Calculated properties

Within r2SCAN, titanium nitride (TiN) is found to have a zone-center TO phonon frequency of 523 1/cm.

Within revPBE+D3, wolframite-type MnMoO4 (remark: D3 may have made this false) is found to have a formation energy per atom of -1.81 eV per atom. As measured, MnMoO4 (C2/m) has a formation enthalpy of -284.8 kcal/mol (298 K, solution calorimetry).

Within PBEsol, AsS4Tl3 fangite is found to have a formation energy per atom of -0.27 eV per atom.

Within r2SCAN0, RbCuZrSe3 (space group Cmcm) is found to have a formation energy per atom of -1.44 eV per atom.

orthorhombic barium hydride (BaH2) (space group Pnma, orthorhombic) was studied in r2SCAN+D3, where its unit-cell parameter a equals 6.747 Å, its lattice parameter b equals 4.131 Å and its cell parameter along the c axis equals 7.821 Å. In the lab, BaH2 (Pnma) shows a = 6.792, b = 4.168, c = 7.858 Å (diffraction, on the paper's own axes).

Within RPBE, monoclinic barium aluminum selenide (BaAl4Se7) (space group Pc, monoclinic) is found to have a calculated lowest direct bandgap of 2.40 eV.

Within PBE+U, triclinic K2Mn(SO4)2·2H2O (space group P-1, triclinic) (remark: in its own antiferromagnetic order) is found to have a net magnetization of 0.00 Bohr magnetons per atom.

cristobalite-type BO4P was studied in HSEsol, where its unit-cell parameter a equals 4.354 Å and its cell parameter along the c axis equals 6.629 Å. Experiment gives BO4P (I-4) a = 4.345, c = 6.641 Å (powder, 295 K, X-ray diffraction).

monoclinic Ga2Se3 was studied in r2SCANh, where its calculated lowest direct bandgap equals 2.21 eV. As measured, it has a band gap of 1.98 eV (β, 300 K, electrical).

K3Cr2P3S12 (space group P21/c) was studied in BEEF-vdW (remark: it relaxed far from the starting structure), where its spin moment of chromium equals 2.73 μ_B.

witherite (BaCO3) (at the r²SCAN equilibrium geometry) was studied in RPA, where its formation energy per atom equals -2.45 eV per atom. Experimentally, it has a formation enthalpy of -1218.8 kJ/mol (witherite, 298.15 K).

cubic perovskite TlMnCl3 (space group Pm-3m) was studied in MS2, where its G_iso equals 19.0 GPa, its Young's modulus (isotropic average) equals 49.2 GPa, its aggregate Poisson's ratio equals 0.295, its elastic stiffness coefficient c11 equals 69.0 GPa, its elastic stiffness coefficient c12 equals 25.4 GPa and its elastic stiffness coefficient c13 equals 25.4 GPa.

Within PBE0, rock-salt BrLi (space group Fm-3m, cubic) (at the r²SCAN equilibrium geometry) is found to have a calculated lowest direct bandgap of 6.90 eV. Experiment gives it a band gap of 7.6 eV.

Within revPBE+D3, orthorhombic LaRh intermetallic (space group Cmcm, orthorhombic) is found to have a formation energy per atom of -0.65 eV per atom. Measurements on it find a formation enthalpy of -113 kJ/mol (298 K, high temperature calorimetry).

bixbyite In2O3 (space group Ia-3, cubic) was studied in revPBE+D3, where its G_iso equals 56.6 GPa, its Young's modulus (isotropic average) equals 150 GPa, its aggregate Poisson's ratio equals 0.330, its elastic stiffness coefficient c11 equals 223 GPa, its elastic stiffness coefficient c12 equals 110 GPa and its elastic stiffness coefficient c13 equals 110 GPa. In experiments on In2O3 (phase not stated), the Young's modulus is 160.03 GPa (film, 298 K, crystallised by plasma bombardment at -800 V bias, on glass, 30 nm indentation depth, nanoindentation).

Within OFR2, β-BeI2 is found to have a calculated bandgap energy of 4.15 eV.